crystal & space group & system & theory & remark & result & experimental value \\
\hline
PbSnSSe(112̄0) slab & R3m & 8.4 Å thick film & GGA-PBEsol & - & electron affinity 3.59 eV & - \\
α-LiFeO2-type lithium indium oxide(110) slab & - & 6.1 Å thick film & GGA-PBEsol & - & electron affinity 3.78 eV & - \\
WReSe₄ & Cm & freestanding sheet, 2 ML & PBE+D3(BJ) & - & energy of cleavage 0.61 J m⁻² & - \\
Na₄Li₂ZnGa₂ & Cm & - & r2SCAN+D3(BJ) & doubtful: it includes the strain energy of another functional's geometry & E_f -0.05 eV/atom & - \\
ordered TiGe₀.₅Si₁.₅(100) slab & C2 & 4.2 Å thick film & GGA-PBE & - & electron work function 4.23 eV & - \\
Mg2Ge3O8 & - & (100) film, about 10 Å thick (on the ordered crystal's own axes) & LAK & - & electron affinity 1.91 eV & - \\
matlockite-type BaFCl(100) slab & - & 6.6 Å thick film & GGA-PBE & - & IP 5.98 eV & - \\
HfRhGa(101̄0) slab & P6̄2m & 18.8 Å thick film & PET-OMAD-S (machine-learned potential) & - & surface formation energy 1.99 J m⁻² & - \\
STO (SrTiO₃) & Amm2 & point defect Va_O[0] (5-fold site), 30-atom supercell & GGA-PBE & - & mean radial displacement of the defect's first coordination shell (positive outward) 0.048 Å; maximum displacement of a host atom from its unrelaxed position 0.253 Å & - \\
HfZrO4 & P21 & - & GGA-PBEsol & - & lattice parameter a 5.032 Å; b 5.052 Å; c-axis lattice parameter 5.238 Å; calculated density 8.322 g/cm³; mean NN distance 2.065 Å; β (conventional cell) 90.06 deg & - \\
Pt2Cd3Ga & Pn-3m & - & GGA-PBEsol & - & calculated density 10.84 g/cm³; mean NN distance 2.707 Å; lattice parameter a 6.251 Å; avg. distance from Cd to its 4 NNs 2.707 Å; avg. distance from Ga to its 4 NNs 2.707 Å & - \\
ordered Mg₀.₂Zn₀.₈S(100) slab & Imm2 & 5.7 Å thick film & GGA-PBEsol & - & IP 6.02 eV & - \\
disilicon dinitride oxide (Si₂N₂O) & Cmc2₁ & point defect Ga_Si, 1 out of 12 & GGA-PBE & - & lattice parameter a 9.050 Å; b 5.579 Å; c-axis lattice parameter 4.943 Å; mean distance between the dopant and its 4 nearest neighbours 1.884 Å; atomic volume change ΔΩ/Ω_0 2.493 % & - \\
ordered Ge₂.₅Si₀.₅N₄ & Pm & point defect Va_N[0] (site 6 of 8), vs. pure elements, 28 atoms/cell & GGA-PBEsol & - & E_form 2.61 eV & - \\
magnesium germanium nitride (MgGeN₂) & P3m1 & - & SCAN & - & electron effective mass 0.14 m_e & - \\
chalcopyrite magnesium silicon nitride(110) slab & - & 8.2 Å thick film & HSE06@PBE & - & calculated direct band gap 3.893 eV & MgSiN2 (Pna21): smallest direct gap 6.35 eV (film, optical transmittance) \\
Hf₃SnO₈ & Immm & point defect Al_Hf (site 1 of 2), 1 out of 6 & r²SCAN & - & lattice parameter a 6.342 Å; b 6.726 Å; c-axis lattice parameter 6.759 Å; mean distance between the dopant and its 6 nearest neighbours 1.965 Å; atomic volume change ΔΩ/Ω_0 -2.786 % & - \\
ordered Ge₀.₅Si₀.₅O₂(100) slab & Pmn2₁ & 7.0 Å thick film & GGA-PBEsol & - & surface formation energy 2.53 J m⁻² & - \\
Al₂InB₃As₆ & Cm & - & r²SCAN & - & electron effective mass 0.11 m_e & - \\
ordered Sn₀.₅Ge₂.₅N₄ & R3̄m & point defect C_N (next to 4 Ge), 1 out of 16 & SevenNet-0 (machine-learned potential) & - & substitution energy 1.91 eV & - \\
ordered TiSi₀.₈₇₅Ge₀.₁₂₅ & C2/m & point defect Va_Si[0] (site 1 of 5), 32-atom supercell & GGA-PBEsol & - & density of states within about 0.4 eV of the Fermi energy 0.678 states/eV per atom & - \\
stishovite (silicon dioxide) & - & (001) surface, 6.7 Å thick film & r²SCAN & - & calculated band-gap energy 3.21 eV & bulk SiO2 (P42/mnm): optical gap 8.75 eV (single crystal, 290 K, optical absorption threshold) \\
Pb₃ZrTi₂O₉ & P4mm & point defect Va_Ti[0] (site 2 of 2), 30-atom supercell & GGA-PBE & - & maximum displacement of a host atom from its unrelaxed position 1.329 Å & - \\
LiScS₂ & P6̄m2 & - & CHGNet 0.3.0 (machine-learned potential) & - & V/N 21.2 Å^3/atom & - \\
RbAu₅ & P6/mmm & - & LDA+SOC & doubtful & density of states within about 0.4 eV of the Fermi energy 0.237 states/eV per atom & - \\
Mo₃Ru & Fm3̄m & - & MACE-MPA-0 (machine-learned potential) & - & K_0 273 GPa & - \\
HCdOCl(112̄0) slab & P6₃mc & 5.5 Å thick film & HSE06@PBE & - & electron affinity 4.07 eV & - \\
PdNiSi2 & P21 & (001) surface, 4.6 Å film & GGA-PBE & - & density of states within about 0.2 eV of the Fermi energy 0.388 states/eV per atom & - \\
YCu₂(100) slab & Imma & 8.5 Å thick film & r²SCAN & - & surface formation energy 1.44 J m⁻² & - \\
GeBi₂Te₄ & R3̄m & freestanding sheet, 2 ML & DFT-LDA & - & calculated band-gap energy 0.57 eV & bulk GeBi2Te4 (R-3m): band gap 0.18 eV \\
PtPdGe₂(010) slab & Pmc2₁ & 18.5 Å thick film & GGA-PBEsol & - & density of states within about 0.2 eV of the Fermi energy 0.442 states/eV per atom & - \\
ordered Al₀.₇₅In₀.₂₅(100) slab & I4/mmm & 6.3 Å thick film & GGA-PBE & - & electron work function 4.34 eV & - \\